Pb2TiNbO6 (space group P4/mmm), at 15 GPa by DFT (PBE) => average volume per atom 12 Å³/atom
Cd3F2Br4 (space group I4/mmm), +1.6% biaxial strain in the (001) plane by DFT (PBEsol) => ε∞ (isotropic average) 3.350
4H-SiC (space group P63mc) by revTPSS => average volume per atom 10 Å³/atom; vs measured: SiC (24-layer polytype, R3m): volume = 10.37 Å³/atom (diffraction)
Co3IrSi4 (space group R3, no. 146), +1% uniaxial strain parallel to [0001] by DFT (PBE) => average lateral strain -0.308 %
Pb4SSeTe2 (space group Pmm2), +1.6% biaxial strain in the (001) plane by DFT (PBE) => ε⊥ (normal to the (001) plane) -1.133 %
Mg2AsI (space group R3m), +1.5% uniaxial strain along [11-20] by MACE-MPA-0 (machine-learned potential) (remark: without LO-TO splitting) => highest-frequency Γ mode without LO–TO splitting 323 cm^-1
face-centered tetragonal In by DFT (PBE) => density of states N(E) averaged over approximately EF ± 0.2 eV 0.470 states/eV per atom, average band velocity magnitude at EF 14.32 10⁵ m/s, ΔE relative to I-43m -9.16 meV atom⁻¹
NbWO4 (space group Cmmm) by DFT (PBE) (remark: doubtful: it includes the strain energy of another functional's geometry) => enthalpy of formation -2.2 eV per atom
BrI2Tl3 (space group P4/mmm, no. 123) by DFT (PBE) => average volume per atom 37 Å³/atom
zinc-blende GaP (space group F-43m) by hybrid DFT (HSE06) => computed minimum direct energy gap 2.636 eV; vs measured: smallest direct gap = 2.9 eV (300 K)
lonsdaleite (C) (space group P6_3/mmc, no. 194) by B3LYP => computed minimum direct energy gap 6.909 eV; vs measured: C (diamond, Fd-3m): smallest direct gap = 7.3 eV (298 K)
Ni5Cd4Ga (space group P4/m) by DFT (PBE) => ρ 9.114 g/cm3, average nearest-neighbor distance 2.581 angstrom, unit-cell parameter a 7.112 angstrom, cell length c 2.928 angstrom, ⟨d⟩ from the Cd site to its 14 NNs 2.895 angstrom
alpha-HNaO (space group Cmcm, no. 63), applied [100]–[010] shear of +5.4% by DFT (PBE) => average nearest-neighbor distance 1.426 angstrom, shortest O–neighbor distance in the first coordination shell 0.973 angstrom, distance from oxygen to the furthest atom in its first coordination sphere 0.973 angstrom
Al2AsSb (space group R3m, no. 160), ε = +3% along [11-20], all other strain components zero by SevenNet-0 (machine-learned potential) => wavenumber of the lowest-lying optical phonon at the Brillouin zone centre (negative if imaginary) 67.39 cm^-1
Nb2P4TaW (space group Amm2, no. 38) by revTPSS (remark: doubtful: it includes the strain energy of another functional's geometry) => enthalpy of formation -0.9 eV per atom
W2MoVS8 (space group Pmm2) by PBE+D3(BJ) => enthalpy of formation -1.0 eV per atom
AgCu2In (space group F-43m, no. 216), at 8 GPa by WC => density of states N(E) averaged over approximately EF ± 0.2 eV 0.253 states/eV per atom, average band velocity magnitude at EF 13.26 10⁵ m/s
PbSb (space group I-4m2, no. 119) by DFT (PBEsol) (remark: doubtful) => density of states N(E) averaged over approximately EF ± 0.2 eV 0.461 states/eV per atom, average band velocity magnitude at EF 10.16 10⁵ m/s
FeMnNaO4 (space group Imma, no. 74), +1.5% uniaxial strain parallel to [001] by DFT (PBE) => unit-cell parameter a 5.910 angstrom, unit cell dimension b 6.062 angstrom, cell length c 8.911 angstrom, ρ 4.115 g/cm3, average nearest-neighbor distance 1.979 angstrom, shortest Na–neighbor distance in the first coordination shell 2.156 angstrom
Ag3AsCa3PSb (space group P-6, no. 174), (0001) plane strained biaxially by -1% by DFT (PBEsol) => average volume per atom 21 Å³/atom
GaInMn6N2 (space group P4/mmm, no. 123), (001) plane strained biaxially by -4.5% by DFT (PBEsol) => unit-cell parameter a 3.602 angstrom, cell length c 7.910 angstrom, ρ 8.774 g/cm3, average nearest-neighbor distance 1.989 angstrom, shortest Mn–neighbor distance in the first coordination shell 1.806 angstrom, distance from manganese to the furthest atom in its first coordination sphere 1.992 angstrom
Al2GeO7Si (space group Cm, no. 8), (001) plane strained biaxially by +0.5% by rigid-ion Morse (force field) => average volume per atom 10 Å³/atom
Al2AsGa4P5 (space group Cm, no. 8), (001) plane strained biaxially by +1% by GW (G0W0@PBE) => computed minimum direct energy gap 2.061 eV
Na4HgSb2 (space group R-3m) by DFT (r2SCAN) (remark: without LO-TO splitting) => highest-frequency Γ mode without LO–TO splitting 189 cm^-1